Simulation summary

Formula & Symmetry & Case & experiment & Theory & Remark & Result \\
\hline
indium bismuthide & #129 & +2% uniaxial strain along [110], other dimensions held & - & r2SCAN+rVV10 & doubtful: the k-mesh, or the interpolation on it, may be too coarse & electronic density of states near the Fermi level (within about 0.2 eV) 0.240 states/eV per atom; mean Fermi speed 5.878 10⁵ m/s \\
CsCl-type IrAl & - & +1.5% uniaxial strain along [001] & - & PBEsol & doubtful: the average over energy may be far from the value at the Fermi level itself, and can even change the other way & electronic density of states near the Fermi level (within about 0.2 eV) 0.330 states/eV per atom \\
TaTi₂SiC₄ & #156 & -1.5% biaxial strain in the (10-10) plane & - & HSE06 & - & electronic density of states near the Fermi level (within about 0.2 eV) 0.193 states/eV per atom; energy difference ΔE with respect to the unstrained lattice 6.000 meV per atom; average in-plane stress (tensile positive) -5.166 GPa \\
Ba₂FeIr₄Ge₃ & #115 & - & - & LAK & - & electronic density of states near the Fermi level (within about 0.2 eV) 0.396 states/eV per atom; near-E_F spin polarization -9.60 %; largest atomic spin magnetic moment 3.375 μB \\
TiMoNiCo₅ & #25 & - & - & r²SCAN & doubtful & electronic density of states near the Fermi level (within about 0.2 eV) 0.849 states/eV per atom; near-E_F spin polarization -39.86 %; largest atomic spin magnetic moment 1.589 μB \\
PtCo₃Pd & #44 & on the lattice of FeCo3Pd & - & r²SCAN & - & electronic density of states near the Fermi level (within about 0.2 eV) 0.816 states/eV per atom; near-E_F spin polarization -68.99 %; largest atomic spin magnetic moment 1.986 μB \\
Nb₇Pb & #139 & - & - & PBEsol & - & electronic density of states near the Fermi level (within about 0.2 eV) 1.170 states/eV per atom \\
FePtAl₂ & #123 & - & - & HSE06 & - & electronic density of states near the Fermi level (within about 0.2 eV) 0.172 states/eV per atom; mean Fermi speed 7.116 10⁵ m/s; Hill-averaged shear modulus G_H 104.8 GPa; modulus of elasticity (Hill average) 269.0 GPa; C11 287.4 GPa; C12 188.2 GPa \\
PdNiInSn & #99 & - & - & HSE06 & - & electronic density of states near the Fermi level (within about 0.2 eV) 0.267 states/eV per atom; mean Fermi speed 9.033 10⁵ m/s \\
Nb₅Te₂ & #139 & +2% biaxial strain in the (001) plane & - & r²SCAN & - & electronic density of states near the Fermi level (within about 0.2 eV) 0.806 states/eV per atom \\
HfCu4Zn & F-43m & - & - & OFR2 & - & electronic density of states near the Fermi level (within about 0.2 eV) 0.185 states/eV per atom \\
Co₅Pd₄Ni & #156 & +2% uniaxial strain along [1-100], other dimensions held & - & PBEsol & - & electronic density of states near the Fermi level (within about 0.2 eV) 1.022 states/eV per atom; near-E_F spin polarization -68.81 %; largest atomic spin magnetic moment 1.931 μB; energy difference ΔE with respect to the unstrained lattice 5.032 meV per atom; tension-positive uniaxial stress 6.373 GPa \\
NbAl5 & R32 & - & - & LAK & - & electronic density of states near the Fermi level (within about 0.2 eV) 0.217 states/eV per atom \\
1T-PtSe2 & P-3m1 & +2.25% shear strain between [1-100] and [11-20] & - & LDA & - & electronic density of states near the Fermi level (within about 0.2 eV) 0.281 states/eV per atom; mean Fermi speed 4.501 10⁵ m/s; energy difference ΔE with respect to the unstrained lattice 1.908 meV per atom; shear stress 1.355 GPa \\
TiPd₃ & #59 & -1.5% biaxial strain in the (001) plane & - & r²SCAN & doubtful: the average over energy may be far from the value at the Fermi level itself, and can even change the other way & electronic density of states near the Fermi level (within about 0.2 eV) 0.463 states/eV per atom \\
Nb8Mo & I4/mmm & - & - & vdW-DF3-opt2 & - & electronic density of states near the Fermi level (within about 0.2 eV) 1.307 states/eV per atom \\
Ti2Co2Cu2PbAl & P-4m2 & on the lattice of Ti2Co2Cu2GaAl & - & r²SCAN & - & electronic density of states near the Fermi level (within about 0.2 eV) 0.548 states/eV per atom \\
Ru2CuAl4 & R-3m & - & - & GAM & - & electronic density of states near the Fermi level (within about 0.2 eV) 0.554 states/eV per atom \\
TiFeAs & #189 & - & - & HSE06 & - & electronic density of states near the Fermi level (within about 0.2 eV) 0.359 states/eV per atom \\
Zr₄VC₃N₂ & #166 & - & - & SG4 & - & electronic density of states near the Fermi level (within about 0.2 eV) 0.260 states/eV per atom \\
Ta₅Mn₄Ni & #123 & at 16 GPa & - & WC & - & electronic density of states near the Fermi level (within about 0.2 eV) 0.561 states/eV per atom \\
epsilon-Cu₃Sn & #59 & - & - & PBEsol & - & electronic density of states near the Fermi level (within about 0.2 eV) 0.266 states/eV per atom \\
YAg₂Ga₂ & #139 & - & - & LDA & - & electronic density of states near the Fermi level (within about 0.2 eV) 0.455 states/eV per atom \\
antiperovskite Sc3InN & Pm-3m & - & - & MS2 & - & electronic density of states near the Fermi level (within about 0.2 eV) 0.487 states/eV per atom \\
L12 Fe3Pt & Pm-3m & - & ordered moment = 2.7 μB (for Fe) & PBEsol+SOC & - & electronic density of states near the Fermi level (within about 0.2 eV) 1.104 states/eV per atom; largest atomic spin magnetic moment 2.615 μB; maximum magnitude of the site-projected orbital moment 0.081 μB; relative total energy (P2/m phase taken as zero) -20.55 meV per atom \\
Au₄Ni & #139 & - & - & r²SCAN & - & electronic density of states near the Fermi level (within about 0.2 eV) 0.465 states/eV per atom \\
Ga₃BN₃P & #8 & at 6 GPa & - & BEEF-vdW & - & electronic density of states near the Fermi level (within about 0.2 eV) 0.031 states/eV per atom \\
MgLa₂CoO₆ & #148 & +1.6% uniaxial strain along [0001] & - & PBEsol+SOC & - & electronic density of states near the Fermi level (within about 0.2 eV) 0.558 states/eV per atom; largest atomic spin magnetic moment 0.747 μB; maximum magnitude of the site-projected orbital moment 0.078 μB \\
FeWS₂Se₂ & #12 & on the lattice of SnWS2Se2 & - & r²SCAN & - & electronic density of states near the Fermi level (within about 0.2 eV) 0.591 states/eV per atom; largest atomic spin magnetic moment 3.566 μB \\
Ti₄Si₃Ge & #10 & +3% uniaxial strain along [100] & - & PBEsol & - & electronic density of states near the Fermi level (within about 0.2 eV) 0.550 states/eV per atom; energy difference ΔE with respect to the unstrained lattice 4.641 meV per atom; tension-positive uniaxial stress 3.217 GPa \\
Sr2Au3ZnGa4 & P-4m2 & - & - & HSE06 & - & electronic density of states near the Fermi level (within about 0.2 eV) 0.376 states/eV per atom \\
Fr2PdF5 & P4/mmm & - & - & r2SCAN+rVV10 & - & electronic density of states near the Fermi level (within about 0.2 eV) 0.073 states/eV per atom \\